compound	symmetry	system	method	remark	top zone-centre optical mode [cm⁻¹]	experiment
rhombohedral Ge7Si3	R3m, #160	-	r²SCAN	without LO-TO splitting	476	-
γ-InSe	R3m	+2.4% biaxial strain in the (0001) plane	PET-OMat-S+D3(BJ) (machine-learned potential)	without LO-TO splitting	213	unstrained InSe (gamma (layered), R3m): highest zone-centre phonon 227 cm⁻¹ (Raman)